DFT results

| formula | space group | system | theory | remark | result | measured |
|---|---|---|---|---|---|---|
| δ-WN | - | +3.6% uniaxial strain along [1-100] | DFT-PBE | - | theoretical energy band gap 0.00 eV | - |
| SnZnS2 | #187 | at 1 GPa | rev-vdW-DF2 | doubtful: the gap is so narrow that the bands may be inverted | conduction-band effective mass 0.50 m₀ | - |
| GeSi13 | #160 | -3% uniaxial strain along [1-100], other dimensions held | GFN1-xTB (tight binding) | - | E_strain 9.916 meV per atom; applied uniaxial stress (σ > 0 for tension) -4.913 GPa | - |
| ScGaZnO4 | R3m | - | DFT-PBEsol | - | enthalpy of formation -2.43 eV per atom | - |
| Sr2HfSnO6 | P4/m | - | DFT-r2SCAN | - | orientationally averaged effective hole mass (harmonic average) 1.166 m₀ | - |
| Hf3Ge2SiN8 | #6 | - | PET-OMat-S (machine-learned potential) | - | V/N 14.4 Å3/atom | - |
| ZrSnSe4 | #156 | at 1.5 GPa | DFT-PBE | doubtful: the gap is so narrow that the bands may be crossed or inverted | theoretical min. direct gap 0.988 eV | - |
| HfW2TaSi4 | #6 | - | DFT-r2SCAN | - | enthalpy of formation -0.27 eV per atom | - |
| NiPt | #187 | - | DFT-PBEsol | - | magnetic moment per atom 0.53 μ_B/atom | NiPt (disordered, Fm-3m): saturation moment per atom = 0.25 μB (disordered, vibrating sample magnetometer) |
| hexagonal GeO2 | - | - | DFT-PBE | - | V/N 14.4 Å3/atom | volume = 13.53 Å³/atom (diffraction) |
| ScSb3SeTe5 | #8 | - | MACE-MPA-0+D3(BJ) (machine-learned potential) | doubtful: it relaxed to a cell whose proportions differ from the given one's by over 8% | V/N 28.4 Å3/atom | - |
| BiGe2SbS5 | - | sheet, +1.5% biaxial strain in its plane | DFT-PBEsol | - | E_strain 3.416 meV per atom; mean normal membrane stress (tension positive) 2.544 N/m | - |